[PET-OMat-S (machine-learned potential)] HgIn2SeTe3 in P1: atomic volume = 35.8 Å^3/atom
[PBEsol] Ca2IrH5 in I4mm: calculated energy band gap = 0.77 eV
[PBEsol] LaRh2GaGe in I4mm: atomic volume = 18.3 Å^3/atom
[vdW-DF2] Pb5S2Se3 in I4/mmm: formation energy per atom = -0.68 eV/atom
[MS1] K3MgCuBiO6 in C2: highest spin magnetic moment among all atomic sites = 0.682 Bohr magnetons
[OFR2] W2V3C5 in P-6m2 (remark: doubtful: it includes the strain energy of another functional's geometry): formation energy per atom = -0.24 eV/atom
[LDA] AsO in P-1: density of states within about 0.4 eV of the Fermi energy = 0.149 states/eV per atom, frequency of the highest optical mode at Γ in the computed cell = 485.6 cm⁻¹
[TASK] CuHg2ScSe4 in I-4 (remark: doubtful): hole effective mass mh* harmonically averaged over directions = 1.421 m_0
[GAM] Ga2SeS in R3m (remark: doubtful: it includes the strain energy of another functional's geometry): formation energy per atom = -0.50 eV/atom
[LDA] Nb in Fddd: atomic volume = 17.4 Å^3/atom [expt.: Nb (Im-3m): volume = 17.98 Å³/atom (diffraction)]
[PBEsol] Li2InGaS4 in I-4: bulk modulus B0 = 43 GPa
[WC] Mg2SeTe in P4/mmm: calculated energy band gap = 0.74 eV
[r2SCAN] YTa2Ge2 in I4/mmm: basal-plane ρe-ph at 300 K = 9.764 μΩ-cm, e-ph resistivity at 300 K (I ∥ c) = 37.20 μΩ-cm, λ = 0.194, electronic mean free path at T = 300 K = 16.35 nm
[PBEsol] KHCl2 in C2/c: formation energy per atom = -1.30 eV/atom
[r²SCAN-L] Au2In2TeSe3 in P1: mixing energy relative to AuInTe2 and AuInSe2 in the P1 structure = 2.340 meV/atom
[PET-OMat-S (machine-learned potential)] Zr2RuSi2 in Immm, -1% [001] uniaxial strain: elastic strain energy = 1.373 meV/atom, uniaxial stress (tension positive) = -2.571 GPa